Simulation summary

When BaFe2P2O8 (P-1) ([010] axis strained uniaxially by +2.4%) is calculated with HSEsol, the net magnetic moment μ is 0.62 μB/atom.
When P2MnFeO6 (R3m) is calculated with revPBE, the net magnetic moment μ is 0.10 μB/atom.
We ran AM05 on MnNbP2 (P-3m1) (3 GPa) and found that its net magnetic moment μ is 0.38 μB/atom.
When Sr2TiRuO6 (I4/m) ([001] axis strained uniaxially by -1.5%) is calculated with GGA-PBE, the net magnetic moment μ is 0.20 μB/atom.
When Fe2CoCu (Pmmm) is calculated with WC, the net magnetic moment μ is 1.54 μB/atom.
When AgP2VSe6 (C2) is calculated with HSE06, the net magnetic moment μ is 0.20 μB/atom. In experiments on it, the saturation moment per atom is 0.15 μB (isothermal magnetization).
We ran rev-vdW-DF2 on FeNbO2Se2 (P2/m) (ferromagnetic (010) planes stacked antiferromagnetically) and found that its net magnetic moment μ is 0.00 μB/atom.
When spinel Mg2VO4 (magnetic ordering: ferromagnetic) is calculated with LDA, the net magnetic moment μ is 0.14 μB/atom.
We ran PBE+U on SrTa2V2O11 (R-3m) and found that its net magnetic moment μ is 0.00 μB/atom.
When kagome LuMn6Sn6 (P6/mmm) is calculated with GGA-PBE, the net magnetic moment μ is 0.99 μB/atom.
When TiNbVN3 (Imm2) ([100] axis strained uniaxially by +3%) is calculated with r2SCAN+rVV10, the net magnetic moment μ is 0.28 μB/atom.
We ran r²SCAN on MnRu2Ge (Fm-3m) (remark: not the ground state) and found that its net magnetic moment μ is 0.77 μB/atom.